According to DFT (LDA), Ga3 In1 Sb4 in P-43m has an atomic volume of 29.0 Å³/atom.

According to DFT-r2SCAN, C1 Hf2 N2 Zr1 in P-3m1 has a compression modulus of 264 GPa.

According to PET-OMAD-S (machine-learned potential), P2 Pd2 Sr1 in I4/mmm has a ΔE_f of -0.90 eV per atom.

At the GW (G0W0 from PBE) level, cubic diamond (C) (-0.8% (001) biaxial strain) shows a calculated bandgap of 5.39 eV. In experiments on unstrained C (diamond, Fd-3m), the band gap is 5.4 eV (300 K).

According to DFT (LDA), hcp Zn has an atomic volume of 13.8 Å³/atom. Measurements on Zn (P63/mmc) find a volume of 15.21 Å³/atom (diffraction).

According to vdW-DF-C09, α′-Ag3In has a N(E) within ~0.2 eV of E_F of 0.290 states/eV per atom and a ⟨v_F⟩ of 12.54 10⁵ m/s.

According to DFT (LDA), hcp Y in P6_3/mmc (P = 1 GPa) has a N(E) within ~0.2 eV of E_F of 1.873 states/eV per atom and a ⟨v_F⟩ of 2.634 10⁵ m/s.

According to DFT-PBEsol, Cl3 I1 Rb4 in Pm-3m has an electron effective mass m* of 0.40 m₀.

According to PET-OMat-S (machine-learned potential), fluorite-type LaH2 (P = 5 GPa) has an atomic volume of 14.0 Å³/atom. Experimentally, LaH2 (Fm-3m) at ambient pressure has a volume of 15.00 Å³/atom (diffraction).

According to DFT-r2SCAN, TaAl2 in I4/mmm has a resistivity–mean free path product in the basal plane of 9.051 10⁻¹⁶ Ω m² and an out-of-plane (c-axis) ρλ product of 7.565 10⁻¹⁶ Ω m².

At the DFT-r2SCAN level, InGaN2 in P3m1 shows a calculated minimum direct energy gap of 0.659 eV. When In0.5Ga0.5N (alloy, wurtzite, P63mc) is measured, the band gap is 1.75 eV (film, 295 K, optical absorption).

According to HSE06@PBE, Al1 As4 In3 in P-4m2 has a calculated minimum direct energy gap of 0.799 eV.